DFT results

Q: What does PET-OMAD-S (machine-learned potential) give for Zn3STe2 (No. 186) (remark: without LO-TO splitting)?
A: The highest zone-center phonon frequency is 314 cm-1.

Task: estimate the OFR2 result for alpha-boron (No. 166) (under biaxial strain of +2.4% in the (0001) plane).
Answer: volume 7.6 Å³/atom
In experiments on unstrained B (R-3m), the volume is 7.32 Å³/atom (diffraction).

Task: estimate the SevenNet-l3i5 (machine-learned potential) result for SnGe5 (P3m1) (at 3 GPa).
Answer: volume 24.3 Å³/atom

Q: What does DFT (LDA) give for Nb2VAu9 (No. 164)?
A: The density of states within about 0.4 eV of the Fermi level is 1.286 states/eV per atom, the spin polarisation near the Fermi level is 15.58 % and the largest spin moment on one atom is 2.399 μB.

Q: What does DFT (r2SCAN) give for La2InSi (No. 225)?
A: The density of states within about 0.2 eV of the Fermi level is 0.781 states/eV per atom, the mean Fermi velocity is 4.107 10⁵ m/s, the Drude plasma energy (mean over directions) is 4.090 eV and the resistivity times mean free path, ρλ (mean over directions) is 17.68 10⁻¹⁶ Ω m².

Q: What does DFT-PBEsol give for LaRuRh2B (No. 123) (in the unit cell of ScRuRh2B)?
A: The resistivity from phonons at 300 K (in the basal plane) is 13.85 μΩ cm, the resistivity from phonons at 300 K (along c) is 10.84 μΩ cm, the electron-phonon coupling constant λ is 0.319 and the electrons' mean free path at 300 K is 11.41 nm.

Task: estimate the DFT (r2SCAN) result for Pt (Fm-3m).
Answer: density of states within about 0.4 eV of the Fermi level 1.487 states/eV per atom, Drude plasma energy (mean over directions) 8.851 eV and resistivity times mean free path, ρλ (mean over directions) 3.612 10⁻¹⁶ Ω m²
Experiment gives Pt (Fm-3m) a plasma energy of 5.15 eV (fcc, optical).

Task: estimate the AM05 result for Pb2HgS3 (No. 12).
Answer: volume 24.8 Å³/atom